Computed values

According to DFT (r2SCAN), Chevrel-phase Mo6NaSe8 has an average volume per atom of 21.4 A^3/atom. As measured, Mo6NaSe8 (R-3) has a volume of 20.66 Å³/atom (300 K, diffraction). According to r2SCAN+rVV10, Ba2Cs3SbBr4 (R-3m) has an average volume per atom of 44.7 A^3/atom. At the DFT (r2SCAN) level, CrAuO2 (R-3m) shows an average volume per atom of 12.0 A^3/atom. At the DFT (r2SCAN) level, Hf6SiAs2 (P-6) shows an average volume per atom of 19.0 A^3/atom. According to DFT (r2SCAN), Ni3MgB2 (P6/mmm) has an average volume per atom of 10.1 A^3/atom. According to DFT (PBE), Sr2LiIO6 (Fm-3m) has an average volume per atom of 12.8 A^3/atom. According to DFT (r2SCAN), LaCuSe2 (P21/c) has an average volume per atom of 23.3 A^3/atom. As measured, it has a volume of 23.06 Å³/atom (diffraction). According to DFT (r2SCAN), Al2NiTi (Cmcm) has an average volume per atom of 14.3 A^3/atom. According to r2SCAN+rVV10, CrHg3Pb2O8 (P2_1/c) has an average volume per atom of 16.2 A^3/atom. In experiments on CrHg3Pb2O8 (P21/c), the volume is 16.86 Å³/atom (293 K, diffraction). At the DFT (r2SCAN) level, InAu8Pt (Cmmm) shows an average volume per atom of 17.5 A^3/atom. At the r2SCAN+U level, Tc2MnCaO6 (R3) shows an average volume per atom of 11.4 A^3/atom. At the DFT (r2SCAN) level, Sm2Zn6Sb7 (R-3m) shows an average volume per atom of 27.7 A^3/atom. According to DFT (r2SCAN), BiAcBa2O6 (I4/m) has an average volume per atom of 17.7 A^3/atom. At the r2SCAN+U level, V3Ca2O7 (P1) shows an average volume per atom of 12.5 A^3/atom. According to DFT (r2SCAN), MoScF6 (P-6) has an average volume per atom of 14.8 A^3/atom. According to r2SCAN+rVV10, TaSF3 (Immm) has an average volume per atom of 18.2 A^3/atom. At the r2SCAN+D4 level, HgAg2I4 (P-42m) shows an average volume per atom of 37.4 A^3/atom. In experiments on it, the volume is 36.41 Å³/atom (diffraction). At the DFT (r2SCAN) level, ZnSrO2 (Pnma) shows an average volume per atom of 13.8 A^3/atom. Measurements on it find a volume of 13.90 Å³/atom (diffraction). According to DFT (r2SCAN), Cu2BiNaO4 (Imm2) has an average volume per atom of 12.6 A^3/atom. At the r2SCAN+rVV10 level, Au2MoTa5 (P-4m2) shows an average volume per atom of 17.2 A^3/atom. At the r2SCAN+U level, MnZnK2F6 (P4/mmm) shows an average volume per atom of 14.0 A^3/atom. At the hybrid DFT (HSE06) level, CaPoF6 (P-1) shows an average volume per atom of 14.4 A^3/atom. According to DFT (PBE), LuRb2Br4Cl (Cmcm) has an average volume per atom of 40.1 A^3/atom. According to DFT (r2SCAN), AgAsSe2 (P2_1/c) has an average volume per atom of 23.8 A^3/atom. Experimentally, AgAsSe2 (R-3m) has a volume of 22.54 Å³/atom (diffraction). According to DFT (r2SCAN), MoLi4O5 (P-1) has an average volume per atom of 8.8 A^3/atom. Experimentally, it has a volume of 8.91 Å³/atom (diffraction). According to DFT (PBE), Sr3BrCl2F3 (Pmmn) has an average volume per atom of 21.2 A^3/atom. According to DFT (r2SCAN), Fe2Mn4Cs3Sb6 (C2/m) has an average volume per atom of 31.0 A^3/atom. According to r2SCAN+D4, Au2BiBr5 (I4/m) has an average volume per atom of 31.5 A^3/atom. At the r2SCAN+rVV10 level, MnK3H5 (I4/mcm) shows an average volume per atom of 17.8 A^3/atom. At the hybrid DFT (HSE06) level, WAlO4 (C2/m) shows an average volume per atom of 9.8 A^3/atom. When it is measured, the volume is 9.78 Å³/atom (diffraction). According to r2SCAN+rVV10, AsSCl (Pnma) has an average volume per atom of 22.2 A^3/atom. At the r2SCAN+rVV10 level, Pb2F7 (I4/m) shows an average volume per atom of 15.3 A^3/atom.